Calculated properties

Q: What does PBE0 give for Al₂SiS in I-42d, tetragonal (+1% strain applied along the [100] axis)?
A: The calculated smallest direct gap is 2.790 eV.

Q: What does hybrid DFT (HSE06) give for Sn2GeSi5 in R3m?
A: The calculated smallest direct gap is 0.752 eV.

Q: What does LDA+U give for lithium niobate-type MgTiO₃?
A: The calculated smallest direct gap is 3.631 eV.
As measured, MgTiO3 (R-3) has a band gap of 3.7 eV (298 K).

Task: estimate the DFT (r2SCAN) result for SnHfSi₂O₈ in Cmm2, orthorhombic (in the SnGeSi₂O₈ lattice).
Answer: calculated smallest direct gap 4.070 eV

Q: What does hybrid DFT (HSE06) give for Cd2HgS3 in P63mc?
A: The calculated smallest direct gap is 1.411 eV.

Q: What does hybrid DFT (HSE06) give for LaTaO₄ in C2/m, monoclinic (in the LuTaO₄ lattice)?
A: The calculated smallest direct gap is 5.591 eV.

Task: estimate the DFT (PBEsol) result for Al₄GaN₅ in Immm, orthorhombic ((001) biaxial strain, ε = -2.4%).
Answer: calculated smallest direct gap 3.147 eV

Q: What does r2SCANh give for ScAlN2 in R-3m (-0.8% uniaxial strain along [11-20])?
A: The calculated smallest direct gap is 3.744 eV.

Task: estimate the TASK result for Ba2SrSO6 in Fm-3m.
Answer: calculated smallest direct gap 5.219 eV

Q: What does GW (G0W0@r2SCAN) give for CsYIn₂I₄Br₂ in P1, triclinic (-1% strain applied along the [001] axis)?
A: The calculated smallest direct gap is 4.068 eV.

Task: estimate the r2SCAN0 result for Al₅Bi₂AsSb₂ in R3m, rhombohedral.
Answer: calculated smallest direct gap 1.405 eV

Task: estimate the MS2 result for Zn₃Se₂Te in Imm2, orthorhombic ((001) biaxial strain, ε = -3%).
Answer: calculated smallest direct gap 1.291 eV

Task: estimate the DD-r2SCANH result for Lu₄Te₃SeS₃ in C2, monoclinic.
Answer: calculated smallest direct gap 2.306 eV

Task: estimate the DFT-LDA result for Kr in P6₃/mmc, hexagonal (P = 3 GPa).
Answer: calculated smallest direct gap 6.890 eV
As measured, Kr (Fm-3m) at ambient pressure has an optical gap of 10.17 eV (n=1 exciton in vacuum-ultraviolet absorption).

Task: estimate the PBE0 result for Cu₂CdGeTe₂Se₂ in C2, monoclinic.
Answer: calculated smallest direct gap 1.448 eV

Q: What does TASK give for InGa₃AlAs₂Sb₃ in Cm, monoclinic (P = 6 GPa)?
A: The calculated smallest direct gap is 1.485 eV.

Task: estimate the DFT (PBEsol) result for InGa₂N₃ in I-4m2, tetragonal (-1.5% strain applied along the [001] axis).
Answer: calculated smallest direct gap 0.732 eV

Task: estimate the r2SCANh result for layered LiNbO₂ (-3% strain applied along the [11-20] axis).
Answer: calculated smallest direct gap 2.193 eV

Task: estimate the DFT (r2SCAN) result for Y₂TeSeF₂ in C2/m, monoclinic ((010) biaxial strain, ε = -0.5%).
Answer: calculated smallest direct gap 1.364 eV

Task: estimate the hybrid DFT (HSE06) result for Cd₂HgZnSe₃S in Pmm2, orthorhombic.
Answer: calculated smallest direct gap 1.137 eV

Q: What does DFT (r2SCAN) give for Cd₃HgSe₄ in P3m1, trigonal (in the Cd₃HgS₄ lattice)?
A: The calculated smallest direct gap is 0.733 eV.

Task: estimate the hybrid DFT (HSE06) result for AlSb (P = 1 GPa).
Answer: calculated smallest direct gap 2.417 eV
As measured, AlSb (F-43m) at ambient pressure has a smallest direct gap of 2.3 eV.

Task: estimate the r2SCAN+D3(BJ) result for KHCl2 in R-3m.
Answer: calculated smallest direct gap 6.194 eV

Q: What does PBEsol+D3(BJ) give for RbKMg₂P₂ in P4mm, tetragonal?
A: The calculated smallest direct gap is 1.962 eV.